Computed values

## KLa4Ti3NbO15(10-12) (P-3)
DFT-r2SCAN results
surface formation energy: 1.12 J m⁻²

## K3Ba3AsP2 (Imm2)
r2SCAN+rVV10 results
E_form: -0.91 eV atom⁻¹

## TiMo2Sn (I4/mmm)
DFT-r2SCAN results
volume per atom: 16.9 A^3/atom

## PbPt2Te3 (P3m1)
DFT-PBE results
net magnetic moment μ: 0.00 μB/atom

## NaHgBi (F-43m)
DFT-PBEsol results
electrical resistivity of a square nanowire 8 nm wide at 300 K (with SOC): 105.0 uOhm cm

## B2 CoGa
DFT-r2SCAN results
net magnetic moment μ: 0.00 μB/atom

## Mg2ScNbO6 (R3)
DFT-r2SCAN results
E_form: -3.21 eV atom⁻¹

## VO(AsO4) (P4/n)
DFT-HSE06 results
calculated smallest direct gap: 3.89 eV

## Mg2CdZn3 (P63/mmc)
DFT-r2SCAN results
volume per atom: 17.5 A^3/atom

## B2O3 (P63/mcm)
r2SCAN+rVV10 results
calculated bandgap: 7.17 eV
experiment: B2O3 (phase not stated): band gap = 9.0 eV

## B-Ta2O5
r2SCAN+rVV10 results
volume per atom: 11.8 A^3/atom
experiment: Ta2O5 (Pmmm): volume = 12.73 Å³/atom (diffraction)

## SrSnBrF3 (P4/nmm)
r2SCAN+rVV10 results
E_form: -2.85 eV atom⁻¹

## ZrSe2 (P-3m1)
a calculation of effective masses (r2SCAN on HSE06+D3's structure, without spin-orbit coupling) results
smallest principal effective mass of holes: 0.16 m0
effective hole mass mh* along the direction of largest mass: 1.42 m0
energy separation between the highest and second-highest valence bands at the VBM k-point: 0.23 eV
minimum energy separation to the next conduction band for states near the CBM: 2.35 eV
minimum splitting between the top two valence bands near the VBM: 0.14 eV
r2SCAN mean effective mass m* of the heavier carrier type: 0.49 m0

## scheelite-type PbWO4 (I41/a)
DFT-HSE06 results
calculated bandgap: 4.59 eV
experiment: band gap = 3.9 eV (scheelite)

## ScZnGe (Pnma)
DFT-PBE results
ρ: 5.73 g/cc
ΔE vs. competing phases: 0 meV atom⁻¹
cohesive energy: 3.54 eV atom⁻¹
Fermi-level density of states: 0.67 per eV per atom

## Zr2NbIn (P4/mmm)
r2SCAN+rVV10 results
remark: the magnetic order is undecided
maximum local magnetic moment: 0.42 μ_B
μ_0M_s: 0.11 T
absolute spin polarisation at the Fermi level: 14 %
energy of the lowest non-ferromagnetic order relative to the ferromagnetic state: 1 meV per magnetic atom